First-principles data

| Compound | Space group | Case | Method | Remark | Result | expt. |
|---|---|---|---|---|---|---|
| ZnO (P63mc) with Mo on 2.78% of the Zn sites (1.2×10²¹ cm⁻³) | - | periodic array of neutral dopants, at the undoped r2SCAN lattice, site symmetry 3m, no spin-orbit coupling | r2SCAN meta-GGA | not checked against measurements | Fermi level referenced to the CBM in the charged, jellium-compensated undoped cell with as many conduction electrons 1.691 eV | - |
| Al on Pt's site in a stack of amorphous HfO2 between Pt(111) electrodes | - | topmost electrode plane facing the oxide at interface 1, 1 O + 9 Pt ligands, N_s = 9.9×10¹³ cm⁻² | GGA-PBEsol | one site in one model | charge state of the Al atom by Bader charge partitioning 2.21 e | - |
| vacant O site in amorphous In2O3 | - | sample #7, 180 atoms | r²SCAN + transition-state theory | a learned potential made the glass; not checked against measurements; corrected for the glass's own relaxation | effective activation energy of defect diffusion, charge state +2, 100 to 400 °C 1.57 eV; log10 of the diffusion prefactor in cm²/s (charge +2, 100 to 400 °C) 0.7 | - |
| polar orthorhombic (Pca21) ZrO2 with Ca on 9.38% of the cation sites and compensating vacancies on 4.69% of the O sites | - | stress-free, one quasi-random Zr29Ca3O61 cell, lowest unconstrained path found for polarization reversal in 32 formula units | r²SCAN+rVV10 | not checked against measurements; the polar phase is strongly distorted | ΔE_sw (switching barrier) 64.2 meV per formula unit | - |
| GaInZnO4 | R3m | Mg-for-Zn substitution, ordered approximant, 1×10²⁶ neutral defects/m³ | PBEsol (partly with r²SCAN force constants) + T-matrix and Boltzmann transport | the same calculation in r2SCAN missed its lab check; the real, disordered material conducts heat much less well | avg. phonon-defect scattering rate (ΔM only, f = 0.5 THz) 0.0022 ns⁻¹; avg. phonon-defect scattering rate (ΔM only, f = 1 THz) 0.035 ns⁻¹; avg. phonon-defect scattering rate (ΔM only, f = 1.5 THz) 0.18 ns⁻¹; avg. phonon-defect scattering rate (ΔM only, f = 2 THz) 0.69 ns⁻¹; avg. phonon-defect scattering rate (ΔM only, f = 3 THz) 8.7 ns⁻¹; avg. phonon-defect scattering rate (ΔM only, f = 4 THz) 20 ns⁻¹ | - |
| gaseous IrO(OH) | - | name: hydroxooxoiridium | ωB97M-V without VV10//ωB97X-D3(BJ) | not checked against measurements | isotropic static electronic polarizability 6.74 Å3 | - |
| stack of monoclinic HfO2(001) between TaN(001) electrodes | - | interface #2 | LAK | one small model of the interface; the same calculation in HSE06 failed its lab check | n-type Schottky barrier height (metal Fermi level to oxide CBM) 0.48 eV | - |
| hydroxyl-terminated MgO(111) with 13.1 bridging OH groups per square nanometer | - | surface Mg atom (bonded to 5 O; 1.1 Å below the adsorbate-free surface's top heavy atom; one of 3 alike) beside the adsorbed product of the step OH* + EtSH → SEt* + H2O, adsorbate coverage of 1.09 per nm² | r²SCAN+rVV10 | the product may have lower forms | shortest Mg–O bond length 2.00 Å; maximum Mg–O bond length 2.08 Å | - |
| monoclinic HfO2 (P21/c) missing 3.12% of its O atoms, with the resulting vacancies uncompensated | - | Hf32O62 supercell, zero stress | HSE06 hybrid DFT | not checked against measurements | calculated band gap (counting any defect levels) 2.00 eV | - |
| Al2CaSi2 | P-3m1 | - | r2SCAN meta-GGA | - | cell length a 4.138 Å; c-axis lattice parameter 7.105 Å | a = 4.13, c = 7.145 Å (diffraction) |
| MoSi2-type PdZr2 | - | r2SCAN lattice parameters and atomic positions | r²SCAN + Boltzmann transport with a constant mean free path | this method missed its lab check | apparent carrier density 1/(e·abs(⟨R_H⟩)) at 295 K 4.56 ×10²² cm⁻³; Hall mobility per nm of mean free path at 295 K 1.07 cm²/(V s) | - |
| H2S on clean RuAl(110) | - | coverage 1.00 × 10¹⁴ cm⁻², molecular state | rev-vdW-DF2 | the same calculation in r2SCAN+rVV10 missed its lab check; at best metastable, as a reacted form is lower in r2SCAN+rVV10 | adsorption energy, negative when adsorption is favourable -1.14 eV | - |
| wurtzite GaN | P6_3mc | F–H complex (F_N–H_i), charge +1, C1 symmetry, atom: the defect's F, with 2 Ga and 1 H as neighbours | r2SCAN meta-GGA | - | maximum eigenvalue of the atom's 3×3 on-site Hessian block (all other atoms frozen) 13.4 eV/Å²; second-largest eigenvalue of the single-atom Hessian (all other atoms frozen) 9.62 eV/Å²; on-site force constant along the softest direction (all other atoms fixed) 1.24 eV/Å² | - |
| (001)-oriented polar orthorhombic Hf0.5Zr0.5O2 (space group Pca2_1) between short-circuited titanium-terminated TiN(111) electrodes | - | 8 cation planes thick, ordered alloy, rock-salt TiN strained to fit the film, abrupt single-domain model, polarization counted from cubic fluorite, with 1/2 O added for each outermost cation at its top interface, polarized away from the top interface, planes counted from the interface that the polarization points away from | r²SCAN+rVV10 | not checked against measurements; the film became distorted at an interface | average Bader charge of the cations in cation plane 1 2.51 e; average Bader charge of the cations in cation plane 2 2.67 e; average Bader charge of the cations in cation plane 3 2.67 e; average Bader charge of the cations in cation plane 4 2.67 e; average Bader charge of the cations in cation plane 5 2.67 e; average Bader charge of the cations in cation plane 6 2.63 e | - |
| amorphous Ga-Zn oxide (Ga:Zn = 1:5) | - | O atom (bonded to 4 Zn at 1.95 to 2.02 Å) (the higher in coupling of 2 such), defect-free, quenched sample 1 | HSE06 on r²SCAN geometries | such values missed their lab check; a learned potential made the glass | C_Q(¹⁷O) 1.84 MHz | - |
| gas-phase dissociation Ga(OMe) → Ga + OCH3 | - | - | PBE0-D3(BJ)//ωB97X-D3(BJ) | not checked against measurements | bond cleavage energy at 0 K 3.90 eV | - |